{"formula": "InGaAlN3", "sg": "Cm", "case": "+3% uniaxial strain along [100]", "xc": "SevenNet-0 (machine-learned potential)", "cell volume per atom [Å3/atom]": 12.9}
{"formula": "Sn2HfGeN4", "sg": "Cm", "case": "uniaxial strain ∥ [100]: +0.75%", "xc": "PET-OMat-S (machine-learned potential)", "cell volume per atom [Å3/atom]": 15.9}
{"formula": "Pd2GeAl", "sg": "C222", "xc": "SevenNet-l3i5 (machine-learned potential)", "cell volume per atom [Å3/atom]": 15.7}
{"formula": "AlBNP", "sg": "Pmm2", "xc": "PBEsol", "cell volume per atom [Å3/atom]": 11.1}
{"formula": "GeSc2Se2Te2", "sg": "R-3m", "xc": "PBE+D3(BJ)", "cell volume per atom [Å3/atom]": 27.2}
{"formula": "SnSi3C2Ge2", "sg": "Pmm2", "case": "(001)-plane biaxial strain: +1.6%", "xc": "GFN1-xTB (tight binding)", "cell volume per atom [Å3/atom]": 17.2}
{"formula": "Ga3AlP2As2", "sg": "Amm2", "case": "uniaxial strain ∥ [010]: +1.2%", "xc": "PET-OMat-S+D3(BJ) (machine-learned potential)", "cell volume per atom [Å3/atom]": 21.6}
{"formula": "GaAl2Br9", "sg": "P-3m1", "xc": "PBE", "cell volume per atom [Å3/atom]": 33.7}
{"formula": "HfZrO4", "sg": "I-4m2", "xc": "PBEsol", "cell volume per atom [Å3/atom]": 14.0}
{"formula": "copper (Cu)", "sg": "Fm-3m", "xc": "PBE", "cell volume per atom [Å3/atom]": 12.0, "experimental value": "volume = 11.49 Å³/atom (180 K, diffraction)"}
{"formula": "W3TiSi5", "sg": "Cm", "xc": "rev-vdW-DF2", "cell volume per atom [Å3/atom]": 14.1}
{"formula": "CeLaCo2Si2", "sg": "P4mm", "case": "(001)-plane biaxial strain: -0.5%", "xc": "PBEsol", "cell volume per atom [Å3/atom]": 18.2}